First-principles data

MnIn23As8Se23Br (space group Cm) by r²SCAN+rVV10 (remark: the magnetic order is undecided) => maximum local moment m_max 4.22 μB, magnetic polarization J 0.00 T, energy advantage of parallel spin alignment over the best alternative arrangement -1 meV per magnetic atom
B3AsP2 (space group Cc, monoclinic), (0 2 1) face by r²SCAN+rVV10 => γ_surf 2.12 J/m^2
Bi2Cr5O18 (space group P1) by HSE => calculated smallest direct gap 2.90 eV, calculated band gap with SOC 2.94 eV
Ti2FeSi2 (space group C2/m) by r²SCAN => heat of formation -0.65 eV/atom
YPt4Zn intermetallic (space group F-43m, cubic), (1 0 0) face by GGA-PBEsol => γ_surf 1.67 J/m^2
Yb3LuNiCu3Sn4 (space group Pmc21) by r²SCAN => bulk elastic modulus 78 GPa
Sc2AsS (space group P63/mmc) by GGA-PBEsol => calculated E_gap 0.00 eV
TiBeB (titanium beryllium boride) (space group P63/mmc, hexagonal) by r²SCAN => net spin moment 0.00 μ_B/atom
MgZr2N (magnesium zirconium nitride) (space group P63/mmc, hexagonal) by r²SCAN => heat of formation -0.98 eV/atom
Y2RuIr intermetallic (space group Pmma, orthorhombic) by r²SCAN => net spin moment 0.00 μ_B/atom
LiBaAl3N4 (lithium barium aluminum nitride) (space group P-1, triclinic) by an estimate of Ce³⁺'s light (PBEsol ΔSCF and a learned potential's force constants) => estimated Stokes shift of the Ce³⁺ emission 0.11 eV, estimated bandwidth of each component of the Ce³⁺ emission doublet at 300 K 137 meV
PaV2Si2C (space group I4/mmm, tetragonal), (1 0 4) face by r²SCAN => γ_surf 2.02 J/m^2
Ti3B8O6N8 (space group P21, monoclinic), neutral N vacancy, N-rich conditions by r²SCAN => energy of formation 7.51 eV
A15 V3Pt (space group Pm-3n), (110) surface by r²SCAN => γ_surf 2.79 J/m^2
TaNbAu2 intermetallic (space group P4mm, tetragonal) by r²SCAN => volume 17.7 Å^3/atom
LiAc2I3 (lithium actinium iodide) (space group I4/mmm, tetragonal) by r²SCAN => modulus of rigidity (G) 11 GPa, Young's modulus of elasticity 28 GPa